Computed values

| compound | symmetry | case | method | result | measured |
|---|---|---|---|---|---|
| ordered SnGe₀.₅Si₁.₅N₄ | Pm, no. 6 | -2% (001) biaxial strain | GGA-PBEsol | mean electron mass 0.34 m_e | - |
| open-framework Si (Si24) | Cmcm, no. 63 | - | CHGNet 0.3.0 (machine-learned potential) | volume 22.2 Å³/atom | Si (Fd-3m): volume 20.02 Å³/atom (298 K, diffraction) |